Computed values

Task: estimate the RS-DDH result for PbCaBa2S4 in P2/m.
Answer: calculated VBM–CBM gap 3.13 eV

Task: estimate the r2SCAN result for Zn2NH in R-3m.
Answer: formation energy per atom 0.29 eV atom⁻¹

Q: What does r2SCAN+rVV10 give for ilmenite-type TiNiO3 (-1.5% [0001] uniaxial strain) (remark: not the ground state)?
A: The V/N is 9.8 Å3/atom.
In experiments on unstrained TiNiO3 (R-3), the volume is 10.11 Å³/atom (diffraction).

Q: What does HSE06 give for La2SrS2F4 in I4/mmm ((001)-plane biaxial strain: +1%)?
A: The out-of-plane strain normal to (001) is -0.879 %.

Task: estimate the PBEsol result for Mg2K2Si2O7 in P-31m.
Answer: formation energy per atom -2.65 eV atom⁻¹

Q: What does PBEsol on HSE06 bands + SOC give for Zn3MgO4 in R-3m?
A: The μ_n (directional avg., T = 300 K) is 290.8 cm2/V·s, the μ_e in the basal plane at 300 K is 287.0 cm2/V·s and the c-axis electron mobility at 300 K is 298.3 cm2/V·s.

Q: What does PET-OMAD-S (machine-learned potential) give for In2Ni in Fm-3m?
A: The ν_H is 0.306, the polycrystalline P-wave velocity is 4.071 km/s, the polycrystalline transverse sound velocity is 2.154 km/s and the θ_D^el is 267.8 K.

Task: estimate the BLYP+D3 result for Ga3Cd3Te2SeI3 in P31m.
Answer: V/N 33.8 Å3/atom

Q: What does r2SCAN give for In4Bi in P-3m1 (-0.8% uniaxial strain along [1-100])?
A: The ⟨ε_⊥⟩ is 0.366 %.

Q: What does AM05 give for CoIn4 in I4/mmm?
A: The mean density of states in a window of roughly ±0.2 eV centred on E_F is 0.636 states/eV per atom.

Q: What does HSE06 give for Ga3In3Y2N8 in P3m1 (lattice fixed to that of Sc2In3Ga3N8)?
A: The calculated VBM–CBM gap is 1.84 eV.

Q: What does HSE06 give for ZnBeS2 in R3m ((0001)-plane biaxial strain: -0.8%)?
A: The calculated VBM–CBM gap is 3.81 eV.

Task: estimate the PBEsol result for Al2PtIrMg4 in P-6m2.
Answer: lowest q = 0 optical phonon frequency ν_opt (minus sign if imaginary) 74.74 cm-1

Task: estimate the HSE06 result for SnPdLuLi in F-43m.
Answer: V/N 18.3 Å3/atom

Q: What does PBEsol give for Ca3AlGa2Si2TaO14 in C2?
A: The V/N is 12.1 Å3/atom.

Task: estimate the DD-r2SCANH result for AuK in P-6m2.
Answer: calculated lowest direct band-gap energy E_dir 3.592 eV

Task: estimate the HSE06 result for CuPt6Mg in Fm-3m.
Answer: bulk modulus K 221 GPa

Q: What does HSE06 give for SnCuLiMgS4 in I-4?
A: The cell parameter a is 5.565 Å, the unit-cell parameter c is 11.07 Å, the mass density is 3.310 g cm⁻³, the avg. NN distance r_NN is 2.375 Å, the shortest bond length from Cu to its first coordination sphere is 2.343 Å and the longest Cu–X distance (X = first-shell neighbor) is 2.343 Å.

Task: estimate the rev-vdW-DF2 result for ZnAgGe in F-43m (remark: without LO-TO splitting).
Answer: highest phonon wavenumber at q = 0 (without LO–TO splitting) 158 cm-1

Task: estimate the mBEEF result for Cu2AsTe in P-6m2.
Answer: mean density of states in a window of roughly ±0.2 eV centred on E_F 0.449 states/eV per atom and mean Fermi speed 7.864 10⁵ m/s

Q: What does PBEsol give for MoFe2GaN in P4/mmm (remark: without LO-TO splitting)?
A: The highest phonon wavenumber at q = 0 (without LO–TO splitting) is 608 cm-1.

Q: What does HSE06+D3(BJ) give for ZrP2O6F2 in P-3m1?
A: The formation energy per atom is -2.88 eV atom⁻¹.

Task: estimate the vdW-DF2 result for SrPdH4 in Immm.
Answer: calculated lowest direct band-gap energy E_dir 2.256 eV

Task: estimate the r2SCAN+rVV10 result for 3R-WS2 in R3m (at 1.5 GPa).
Answer: V/N 17.5 Å3/atom
When WS2 (R3m) at ambient pressure is measured, the volume is 17.74 Å³/atom (diffraction).